We ran DFT (r2SCAN) on CoGe in Pnma and found that its volume is 12.8 Å³/atom.
We ran DFT (r2SCAN) on Mg3Hf4Zr2 in P-1 (pressurized to 3 GPa) and found that its lowest optical phonon at the zone centre (negative if imaginary) is 82.05 cm⁻¹.
We ran SOGGA on Pt2AgZn in P4/mmm (pressurized to 6 GPa) and found that its volume is 14.3 Å³/atom.
We ran r2SCAN+SOC on Zr2VSi2 in P4/mbm and found that its volume is 16.9 Å³/atom.
When monoclinic gallium sesquisulfide in Cc ([010] axis strained by -1.5%, remaining dimensions unchanged) is calculated with MGGAC, the calculated smallest direct gap is 2.994 eV. Experimentally, unstrained Ga2S3 (monoclinic, Cc) has a band gap of 3.05 eV (single crystal, 300 K, thermoreflectance).
We ran DFT (PBEsol) on CaInGaTe4 in I-4 and found that its elastic Debye temperature is 146.3 K.
When ZrPt2S2Te4 in P3m1 is calculated with hybrid DFT (HSE06) (remark: doubtful: it includes the strain energy of another functional's geometry), the formation energy is -0.58 eV/atom.
We ran MACE-MPA-0 (machine-learned potential) on HgZn3S2Se2 in Pm (uniaxial strain ε = +2% along [100]) and found that its volume is 23.8 Å³/atom.
When Sr2RuH6 in Fm-3m is calculated with PET-OMAD-S (machine-learned potential), the volume is 11.8 Å³/atom. As measured, it has a volume of 12.19 Å³/atom (diffraction).
When RuSn in Pm-3m is calculated with hybrid DFT (HSE06), the calculated band gap is 0.00 eV.
We ran hybrid DFT (HSE06) on Zr3Pt2NiGa3 in P-62m (remark: doubtful: it includes the strain energy of another functional's geometry) and found that its formation energy is -1.01 eV/atom.
When AlRuGa in Cmcm (same cell size and shape as MgRuGa) is calculated with hybrid DFT (HSE06), the calculated band gap is 0.00 eV.
When TiTaNi in Fmmm is calculated with SevenNet-l3i5 (machine-learned potential), the formation energy is -0.29 eV/atom.
We ran hybrid DFT (HSE06) on Ta3Ag in Pm-3n and found that its density of states within about 0.2 eV of the Fermi level is 1.275 states/eV per atom.
When MgTiAuZn in F-43m is calculated with MS2, the formation energy is -0.35 eV/atom.
We ran DFT (PBEsol) on Ti5MoN6 in P-62m (on the lattice of W5MoN6) and found that its magnetic moment is 0.23 μB/atom.
When NaAuC2 in P4/mmm is calculated with DFT (LDA), the volume is 16.6 Å³/atom.
When VIr in Cmcm is calculated with vdW-DF-C09, the density of states within about 0.2 eV of the Fermi level is 0.606 states/eV per atom.
We ran DFT (r2SCAN) on NaLiZrSe3 in C2/m ((001) in-plane biaxial strain of +1.6%) and found that its volume is 23.0 Å³/atom.
We ran hybrid DFT (HSE06) on TaV2Mo5 in I4/mmm (same cell size and shape as TaNb2Mo5) and found that its calculated band gap is 0.00 eV.
When In5GaP4Sb2 in C222 is calculated with MS2, the calculated smallest direct gap is 0.294 eV.
We ran QSGW on Cd2HfSnO6 in R3 and found that its calculated band gap is 4.45 eV.
We ran DFT (r2SCAN) on magnesium boronitride in P6_3/m and found that its static dielectric constant is 12.0.
When BaAl2Se4 in Cccm is calculated with PET-MAD-S 1.6+D3(BJ) (machine-learned potential), the formation energy is -1.53 eV/atom.
When Li2ZnGeTe2Se2 in P1 is calculated with DFT (PBEsol) (remark: without LO-TO splitting), the highest zone-center phonon is 374 cm-1.
We ran DFT (PBEsol) on Pt4AsP6N in P1 and found that its formation energy is -0.54 eV/atom.
We ran DFT (PBEsol) on CrFe5Pd4 in Cmmm (remark: doubtful) and found that its density is 9.998 g/cm³, its mean distance to the nearest neighbour is 2.499 Å, its lattice constant a is 3.820 Å, its lattice constant b is 17.22 Å, its lattice constant c is 3.822 Å and its mean distance from Cr to its 8 nearest neighbours is 2.429 Å.
When HfGe in Cmcm is calculated with hybrid DFT (HSE06), the volume is 18.2 Å³/atom.
When CdSiF6 in Fm-3m is calculated with DD-r2SCANH, the calculated band gap is 12.16 eV.
When BaZn2MgSi2O8 in P-3 is calculated with CAM-B3LYP, the elastic constant C33 is 196.0 GPa, the elastic constant C44 is 59.94 GPa, the Poisson's ratio (Hill average) is 0.269, the longitudinal speed of sound in a polycrystal is 6.690 km/s, the transverse speed of sound in a polycrystal is 3.764 km/s and the elastic Debye temperature is 549.5 K.
We ran N12 on indium(II) selenide in I4/mcm and found that its formation energy is -0.37 eV/atom. As measured, InSe (R3m) has a formation enthalpy of -118 kJ/mol (at 298 K).
When rock-salt gallium(III) arsenide is calculated with TASK, the density of states within about 0.2 eV of the Fermi level is 0.496 states/eV per atom and the mean Fermi velocity is 9.134 10⁵ m/s.